{"compound": "MgHgSn2As4", "space_group": "I-4", "method": "r2SCAN50", "theoretical smallest direct gap [eV]": 2.637}
{"compound": "Sn3Mg4", "space_group": "#71", "method": "HISS", "density of states within about 0.2 eV of the Fermi level [states/eV per atom]": 0.303}
{"compound": "PrRbSe2", "space_group": "#166", "system": "+2.4% biaxial strain in the (10-10) plane", "method": "DFT (PBEsol)", "spin polarisation near the Fermi level [%]": 100, "largest spin moment on one atom [μB]": 1.950, "mean in-plane stress, positive in tension [GPa]": 1.401}
{"compound": "SiO2 (silicon(IV) oxide)", "space_group": "#19", "system": "+1% biaxial strain in the (010) plane", "method": "non-SCC DFTB (tight binding)", "volume [Å³ per atom]": 13.8, "measured": "unstrained SiO2 (P3121): volume = 12.56 Å³/atom (diffraction)"}
{"compound": "Mn2P (dimanganese phosphide)", "space_group": "#194", "method": "HSE06 hybrid DFT", "volume [Å³ per atom]": 10.9, "measured": "Mn2P (P-62m): volume = 12.26 Å³/atom (diffraction)"}
{"compound": "Nb3S", "space_group": "#223", "method": "MS-B86bl", "formation energy [eV per atom]": -0.13}
{"compound": "cubic Laves phase Co2Y", "space_group": "#227", "method": "r2SCAN meta-GGA", "volume [Å³ per atom]": 15.4, "measured": "volume = 15.65 Å³/atom (diffraction)"}
{"compound": "In2CuNi2", "space_group": "#164", "method": "MGGAC", "density of states within about 0.2 eV of the Fermi level [states/eV per atom]": 0.556}
{"compound": "AlSrGeH", "space_group": "#156", "system": "+2% biaxial strain in the (10-10) plane", "method": "MS2", "energy relative to the unstrained cell [meV/atom]": 4.671, "mean in-plane stress, positive in tension [GPa]": 2.015}
{"compound": "zinc-blende cadmium(II) selenide", "method": "DFT (PBEsol)", "remark": "doubtful: it includes the strain energy of another functional's geometry", "energy relative to the NiAs type structure [meV/atom]": -123.4}
{"compound": "Cd4AsSe2I", "space_group": "#42", "method": "HSE06 hybrid DFT", "theoretical band gap [eV]": 1.24}
{"compound": "Cu3Ni6Ru4Co2", "space_group": "#12", "system": "-2.25% uniaxial strain along [010]", "method": "HSE12", "remark": "doubtful", "energy relative to the unstrained cell [meV/atom]": 2.726, "uniaxial stress, positive in tension [GPa]": -3.890}
{"compound": "PtZnPb2O6", "space_group": "R3", "method": "HSE06 hybrid DFT", "remark": "doubtful: it includes the strain energy of another functional's geometry", "formation energy [eV per atom]": -0.86}
{"compound": "CdAuSrGe2", "space_group": "#119", "method": "MACE-MPA-0 (machine-learned potential)", "bulk modulus [GPa]": 59}
{"compound": "NaTaF6 (sodium hexafluorotantalate)", "space_group": "#132", "method": "DFT (PBEsol)", "elastic constant C44 [GPa]": -1.34}
{"compound": "In3Ni8Ag", "space_group": "#160", "method": "mBEEF", "density of states within about 0.4 eV of the Fermi level [states/eV per atom]": 1.023}